{"formula": "Pb2ZrTiO6", "sg": "R3m", "xc": "DFT-LDA", "remark": "doubtful: it includes the strain energy of another functional's geometry", "formation energy [eV/atom]": -2.72}
{"formula": "Ti4S5Se3", "sg": "P3m1", "case": "P3m1 order with 10% unlike pairs", "xc": "r²SCAN", "remark": "doubtful: it includes the strain energy of another functional's geometry", "energy relative to the P3m1 order with 25% unlike pairs [meV/atom]": -0.266}
{"formula": "KAl2TaO6", "sg": "#99", "xc": "GGA-PBE", "formation energy [eV/atom]": -2.36}
{"formula": "Sc2PbZrO6", "sg": "Pmn21", "case": "+3% uniaxial strain along [100]", "xc": "MACE-MPA-0 (machine-learned potential)", "volume [Å³/atom]": 13.1}
{"formula": "ReO3-type tungsten trioxide", "xc": "GGA-PBEsol", "volume [Å³/atom]": 13.8, "expt.": "WO3 (P21/c): volume = 13.22 Å³/atom (diffraction)"}
{"formula": "CsTlOs4O12", "sg": "#119", "xc": "GGA-PBEsol", "remark": "doubtful: the cells may differ in a second way, such as a distortion that only some of them made, so their differences needn't come from the stated change", "lattice constant a [Å]": 7.127, "lattice constant c [Å]": 10.12, "mean distance from the Tl site to its 6 nearest neighbours [Å]": 3.119}
{"formula": "ScAlO3", "sg": "R32", "case": "on the lattice of InAlO3", "xc": "GGA-PBEsol", "remark": "doubtful", "electron effective mass [m_e]": 1.07}
{"formula": "LiAs", "sg": "P4/mmm", "xc": "PW91", "remark": "doubtful", "mean Fermi velocity [10⁵ m/s]": 12.70}
{"formula": "Cu2Ge2Se2TeS", "sg": "#6", "xc": "rVV10", "density of states within about 0.2 eV of the Fermi level [states/eV per atom]": 0.465}
{"formula": "PbSi2CGe2", "sg": "#156", "xc": "GGA-PBEsol", "density [g/cm³]": 6.408, "mean distance to the nearest neighbour [Å]": 2.275, "lattice constant a [Å]": 3.206, "lattice constant c [Å]": 12.24, "mean distance from the Pb site to its 10 nearest neighbours [Å]": 3.206}
{"formula": "Ga3As2Sb", "sg": "#119", "xc": "GGA-PBEsol", "bulk modulus [GPa]": 59}
{"formula": "MgLa2BiO6", "sg": "#148", "case": "at 12 GPa", "xc": "revPBE+D3(BJ)", "density of states within about 0.2 eV of the Fermi level [states/eV per atom]": 0.430}
{"formula": "ScGaN2", "sg": "#166", "case": "on the lattice of ScInN2", "xc": "DFT-LDA", "mean distance to the nearest neighbour [Å]": 2.253, "mean distance from the Ga site to its 6 nearest neighbours [Å]": 2.243}
{"formula": "Pb4GeSeTe4", "sg": "#160", "xc": "GGA-PBE", "electron effective mass [m_e]": 0.12}
{"formula": "antimony selenide", "case": "ultrathin sheet", "xc": "HSE", "calculated smallest direct gap [eV]": 1.247}
{"formula": "MnSiP", "sg": "Cmce", "xc": "GGA-PBE", "largest spin moment on one atom [μB]": 0.000}
{"formula": "ZnCdGa4Se8", "sg": "#5", "xc": "PET-MAD-S 1.6 (machine-learned potential)", "lowest optical phonon at the zone centre (negative if imaginary) [cm⁻¹]": 43.34}
{"formula": "lead(II) oxide", "case": "ultrathin sheet, +2% uniaxial strain along a shortest lattice vector, other dimensions held", "xc": "PBE+D3(BJ)", "electron affinity [eV]": 2.07}
{"formula": "CuZr2", "sg": "#139", "xc": "GGA-PBE", "lowest optical phonon at the zone centre (negative if imaginary) [cm⁻¹]": 136.2}
{"formula": "PbAl2HfO6", "sg": "#123", "xc": "GGA-PBEsol", "remark": "doubtful", "hole mass (harmonic mean over directions) [m_e]": 0.469}
{"formula": "InGaY2N4", "sg": "#111", "xc": "PBE0@PBE", "calculated smallest direct gap [eV]": 2.219}
{"formula": "MoVS4", "sg": "P-6m2", "xc": "DFT-LDA", "magnetic moment [μB/atom]": 0.05}
{"formula": "Ga5P3As2", "sg": "R3m", "case": "-0.5% uniaxial strain along [0001]", "xc": "GGA-PBEsol", "mean transverse strain [%]": 0.093}
{"formula": "Dy2V5Rh3", "sg": "#72", "xc": "GGA-PBE", "formation energy [eV/atom]": -0.19}